1. MgCdGe2O6 (R3, no. 146): DFT-PBEsol ρ_calc 5.944 g cm⁻³, mean NN distance 1.933 Å, unit-cell parameter a 5.061 Å, lattice parameter c 14.28 Å, Cd–neighbour distance averaged over the 6 closest atoms 2.309 Å, Mg–neighbour distance averaged over the 6 closest atoms 2.134 Å
2. GeSiC2 (P-4m2), +1% uniaxial strain along [001]: GFN1-xTB (tight binding) harmonic average of the effective mass of holes over crystal directions 0.652 mₑ, E_strain 0.839 meV atom⁻¹, σ (uniaxial, tension positive) 2.277 GPa
3. rock-salt PbSe (Fm-3m), +2.25% biaxial strain in the (001) plane, other dimensions held: DFT-r2SCAN harmonic average of the effective mass of holes over crystal directions 0.150 mₑ, E_strain 11.63 meV atom⁻¹, direction-averaged in-plane stress σ_ip (positive for tension) 2.748 GPa [observed: unstrained PbSe (halite, Fm-3m): hole mass = 0.34 m_e]
4. Mg2Si (Fm-3m, no. 225), ε_[001] = +3%, uniaxial: DFT-PBE E_strain 6.346 meV atom⁻¹, σ (uniaxial, tension positive) 3.134 GPa
5. fluorite CdF2, pressurized to 6 GPa: DFT-PBEsol atomic volume 12.5 Å³ per atom [observed: CdF2 (Fm-3m) at ambient pressure: volume = 13.03 Å³/atom (diffraction)]
6. LiMgPdSn (F-43m, no. 216): DFT-PBEsol (remark: without LO-TO splitting) ω_max(Γ) 351 cm^-1
7. W2Si3 (I4/mmm): DFT-r2SCAN ρ_calc 10.98 g cm⁻³, mean NN distance 2.600 Å, unit-cell parameter a 3.158 Å, lattice parameter c 13.70 Å, average distance from the Si site to its 10 nearest neighbors 2.639 Å
8. RuO2 (P42/mnm), +3% biaxial strain in the (001) plane: DFT-r2SCAN average DOS within approximately ±0.2 eV of the Fermi level 0.616 states/eV per atom, E_strain 24.33 meV atom⁻¹, direction-averaged in-plane stress σ_ip (positive for tension) 11.56 GPa